Simulation summary

* CuCo5 (space group Cmmm): hybrid DFT (HSE06) (remark: doubtful: the cell isn't fully relaxed) formation energy from the elements -0.11 eV per atom
* BaVI4 (space group P2/m), spins parallel: TPSSh magnetic moment 0.50 Bohr magnetons per atom
* Pb4STe3 (space group R-3m), -3% biaxial strain in the (0001) plane: GW (G₀W₀@r²SCAN) theoretical E_gap 0.33 eV
* orthorhombic silicon(IV) sulfide (space group Ibam), +1% uniaxial strain along [001]: HSE06+D3 theoretical E_gap 4.07 eV
* C6H4BBrO2 (space group C2/c), -2.25% biaxial strain in the (001) plane, other dimensions held: DFT-LDA theoretical smallest valence-to-conduction band gap at the same k-point 3.708 eV
* caesium tribromide (CsBr3) (space group R-3m): DFT (r2SCAN) atomic volume 59.2 A^3/atom
* Ni5U (space group F-43m), +3% biaxial strain in the (001) plane, other dimensions held: DFT (r2SCAN) E(ε) − E(0) 29.73 meV atom⁻¹, ⟨σ_∥⟩ (tension positive) 11.78 GPa
* MoWAs2Br2 (space group P3m1), +1% biaxial strain in the (0001) plane: TASK orientationally averaged effective hole mass (harmonic average) 8.202 m0
* Pt2RhFe5 (space group I4/mmm), +2% biaxial strain in the (001) plane: MS-PBEl mean density of states in a window of roughly ±0.2 eV centred on E_F 0.916 states/eV per atom, spin polarisation near the Fermi level -54.97 %, maximum spin magnetic moment on a single atom 2.993 Bohr magnetons
* Ni3MnFe (space group Cmcm), at 7.5 GPa: DFT (PBEsol) (remark: doubtful: it relaxed to a cell whose proportions differ from the given one's by over 8%) mean density of states in a window of roughly ±0.2 eV centred on E_F 1.086 states/eV per atom, spin polarisation near the Fermi level -2.87 %, maximum spin magnetic moment on a single atom 2.517 Bohr magnetons
* MnNb2Te4 (space group C2/m), spins up-up-down: DFT (r2SCAN) mean density of states in a window of roughly ±0.4 eV centred on E_F 0.392 states/eV per atom, spin polarisation near the Fermi level 4.54 %, maximum spin magnetic moment on a single atom 4.266 Bohr magnetons, energy relative to the ferromagnetically initialized state 2.043 meV per Mn atom
* Sn2HgNiU2 (space group P-6m2): DFT (PBEsol) atomic volume 20.6 A^3/atom
* tetragonal yttrium orthoniobate (space group I4_1/a), at 1.5 GPa: DFT (PBEsol) theoretical E_gap 3.83 eV; vs experiment: YNbO4 (C2/c) at ambient pressure: band gap 4.1 eV (powder, absorption edge and luminescence excitation)
* TcMgF6 (space group R-3), at 20 GPa: DFT (PBEsol) (remark: doubtful: two programs disagree under PBEsol) atomic volume 9.7 A^3/atom
* NiCoFe2Ge8 (space group Immm), -0.8% biaxial strain in the (010) plane: DFT (PBEsol) unit-cell edge length a 6.033 Å, lattice parameter b 8.069 Å, c-axis length 7.990 Å, ρ_calc 6.920 g cm⁻³, mean nearest-neighbour distance 2.271 Å, distance from nickel to the closest atom in its first coordination shell 2.294 Å
* NaLiWO4 (space group I-4): GW (G₀W₀@HSE06) theoretical smallest valence-to-conduction band gap at the same k-point 8.070 eV
* magnesium boronitride (Mg3BN3) (space group P4/mmm), +2% biaxial strain in the (001) plane: TASK threshold energy for strong absorption (10 per micrometer) 4.490 eV, R(589 nm) 11.81 %, refractive index at 589 nm 2.046, 589 nm extinction coefficient 0.046, refractive index at 193 nm 2.244, 193 nm extinction coefficient 0.445
* Pt3BaB (space group P4mm): DFT (PBEsol) mean density of states in a window of roughly ±0.2 eV centred on E_F 0.459 states/eV per atom, arithmetic mean of the Voigt and Reuss shear moduli 47.23 GPa, E_VRH 128.4 GPa, C11 197.9 GPa, C12 138.2 GPa, C13 122.6 GPa
* C13H9BrN2O2Se (space group P21/c): rVV10 electron effective mass m* 4.96 m0
* Nb3Ru4Al (space group R-3m): hybrid DFT (HSE06) formation energy from the elements -0.61 eV per atom
* Ni3PtCo4 (space group C2/m), -2.25% biaxial strain in the (100) plane, other dimensions held: DFT (r2SCAN) theoretical E_gap 0.00 eV
* C4H12Br4FeAs (space group F-43m), +4.5% shear strain between [001] and [110]: revPBE0 (remark: doubtful: the step to a band edge, which was taken from another method's bands, may not hold here) theoretical E_gap 3.94 eV
* TaMg2N3 (space group C2/c), +0.75% uniaxial strain along [010]: DFT-LDA electron effective mass m* 0.58 m0
* In2C3N6 (space group C2/m): DFT (PBEsol) theoretical smallest valence-to-conduction band gap at the same k-point 1.552 eV
* Pt8WNb3 (space group Immm): DFT (PBEsol) bulk modulus K 275 GPa
* Mn4GaZn (space group Cmmm): SevenNet-l3i5 (machine-learned potential) bulk modulus K 136 GPa
* AuPd6Pt (space group P4/mmm): hybrid DFT (HSE06) (remark: doubtful: it includes the strain energy of another functional's geometry) formation energy from the elements -0.05 eV per atom
* NiRhRu4 (space group P3m1), at 5 GPa: BEEF-vdW mean density of states in a window of roughly ±0.2 eV centred on E_F 1.096 states/eV per atom
* MoNb2SiGe5 (space group C2): LAK mean density of states in a window of roughly ±0.2 eV centred on E_F 0.321 states/eV per atom
* ZrHf2S3Te3 (space group P3m1): rev-vdW-DF2 formation energy from the elements -1.26 eV per atom
* PbV (space group P2_13): DFT (PBEsol) (remark: without LO-TO splitting) top zone-centre optical mode 251 cm-1
* K3CsS2 (space group P-4m2), on the lattice of CsRb3S2: SevenNet-0 (machine-learned potential) C11 15.11 GPa, C12 12.47 GPa, C13 3.74 GPa, C33 23.30 GPa, C44 -0.86 GPa